At the SCAN+rVV10 level, AgAlSiTe4 (I-4, No. 82) (+0.8% uniaxial strain along [001]) shows a hole mass (harmonic mean over directions) of 0.290 m_e, an energy relative to the unstrained cell of 0.182 meV/atom and a uniaxial stress, positive in tension of 0.257 GPa.
According to PBEsol, W3GaC2 (P63/mmc, No. 194) (-0.8% biaxial strain in the (0001) plane) has a theoretical band gap of 0.00 eV.
At the MACE-MPA-0 (machine-learned potential) level, Lu5FeAg4 (P4/mmm, No. 123) (remark: without LO-TO splitting) shows a highest zone-center phonon of 133 cm⁻¹.
At the r²SCAN level, Fe5Ge7 (I4mm, No. 107) (remark: doubtful) shows a volume of 14.7 Å³ per atom.
At the PBEsol level, LaGdNi4Ga2 (P-6m2, No. 187) shows a lowest optical phonon at the zone centre (negative if imaginary) of 60.12 cm⁻¹.
At the r2SCAN+D3(BJ) level, seleninyl difluoride (Pca21, No. 29) shows a volume of 15.3 Å³ per atom. In experiments on it, the volume is 16.44 Å³/atom (diffraction).
At the HSE06 level, LiMgBN2 (I-4m2, No. 119) shows a theoretical smallest direct gap of 4.692 eV, a hole mass (harmonic mean over directions) of 1.097 m_e, a shear modulus (Hill average) of 27.98 GPa, a Young's modulus (Hill average) of 75.79 GPa, an elastic constant C11 of 122.8 GPa and an elastic constant C12 of 52.24 GPa.
According to PBEsol, Mn2Co5Pt (P4mm, No. 99) has a formation energy of 0.06 eV per atom.
According to PBEsol, V5RhIn2 (P-4m2, No. 115) (+4.5% shear strain between [100] and [001]) has a theoretical band gap of 0.00 eV.
At the PBEsol level, triplatinum tetroxide (Pm-3n, No. 223) (-1% uniaxial strain along [001]) (remark: doubtful) shows a density of states within about 0.4 eV of the Fermi level of 0.666 states/eV per atom.
At the vdW-DF-C09 level, Pb2GeSi (R3m, No. 160) shows a density of states within about 0.2 eV of the Fermi level of 0.223 states/eV per atom.
According to PBEsol, Ga5Sb2AsTe3 (Pmm2, No. 25) has a volume of 28.6 Å³ per atom.
According to M06-SX, La2Rh3Al (R-3m, No. 166) has a theoretical band gap of 0.00 eV.
According to HSE06+D3(BJ), Ag2IrI6 (R-3) has a density of states within about 0.2 eV of the Fermi level of 0.788 states/eV per atom.
At the PET-OMat-S (machine-learned potential) level, PbZnTe2 (P4/mmm, No. 123) shows a formation energy of 0.01 eV per atom.
At the r²SCAN level, Ir4PtNi (Pm) shows a magnetic moment of 0.37 μB per atom.
According to r²SCAN, HfTi2Zn3 (P4/mmm, No. 123) has an elastic constant C44 of 98.85 GPa and a Poisson's ratio (Hill average) of 0.311.
At the WC level, Zn2MoO4 (C2/c, No. 15) (+2.4% uniaxial strain along [010], other dimensions held) shows a hole mass (harmonic mean over directions) of 0.336 m_e.
At the r²SCAN level, CaCoIn (Pnma) (remark: doubtful: a missing or small moment may come from starting with too little spin, or none) shows a density of 5.731 g/cm³, a mean distance to the nearest neighbour of 2.776 Å, a lattice constant a of 7.212 Å, a lattice constant b of 4.307 Å, a lattice constant c of 7.978 Å and a mean distance from the Co site to its 9 nearest neighbours of 2.893 Å.
At the HSE06 level, Li2HgGeS3Se (Cm, No. 8) shows a theoretical band gap of 2.51 eV.
According to r²SCAN, Mg6CdAl (P4/mmm, No. 123) (on the lattice of Mg6InAl) has a density of states within about 0.2 eV of the Fermi level of 0.372 states/eV per atom.
At the HSE06 level, Hg5S4Te (I-4, No. 82) (remark: doubtful: it includes the strain energy of another functional's geometry) shows a formation energy of -0.21 eV per atom.
According to PBEsol, Hf2MoWO10 (Pm, No. 6) (+1% biaxial strain in the (001) plane) (remark: doubtful) has an electron effective mass of 0.84 electron masses.
At the r2SCAN0 level, Bi2CN2O2 (P-3m1) shows a theoretical band gap of 3.75 eV.